{"formula": "HfTaMo2", "sg": "Fm-3m", "xc": "r2SCAN meta-GGA", "average volume per atom [Å3/atom]": 17.3}
{"formula": "CoPt3O6", "sg": "P21/m, no. 11", "xc": "r2SCAN meta-GGA", "average volume per atom [Å3/atom]": 11.6}
{"formula": "CuI", "sg": "P4/nmm", "measured": "CuI (F-43m): volume = 27.74 Å³/atom (diffraction)", "xc": "optB86b-vdW", "average volume per atom [Å3/atom]": 26.2}
{"formula": "LuHfN2", "sg": "P4/mmm, no. 123", "case": "no spin", "xc": "r2SCAN meta-GGA", "average volume per atom [Å3/atom]": 12.3}
{"formula": "ScTaNbO2N3", "sg": "Cmc21, no. 36", "xc": "r2SCAN meta-GGA", "average volume per atom [Å3/atom]": 13.0}
{"formula": "BiCd2AlCl4", "sg": "I41/amd", "xc": "r2SCAN meta-GGA", "average volume per atom [Å3/atom]": 33.7}
{"formula": "Y2Ag7O2Br7Cl2", "sg": "I4/mmm", "xc": "r2SCAN meta-GGA", "average volume per atom [Å3/atom]": 22.6}
{"formula": "Pt2SeI2", "sg": "I41/amd", "xc": "r2SCAN meta-GGA", "average volume per atom [Å3/atom]": 34.8}
{"formula": "LiCuFeSnS4", "sg": "I-4", "xc": "r2SCAN meta-GGA", "average volume per atom [Å3/atom]": 20.5}
{"formula": "SrSnN2", "sg": "R-3m", "xc": "r2SCAN+rVV10", "average volume per atom [Å3/atom]": 14.3}
{"formula": "PbSiF6", "sg": "C2/c", "xc": "r2SCAN+rVV10", "average volume per atom [Å3/atom]": 12.0}
{"formula": "Zn2Al2Ge", "sg": "I4/mmm, no. 139", "xc": "vdW-DF-cx", "average volume per atom [Å3/atom]": 16.0}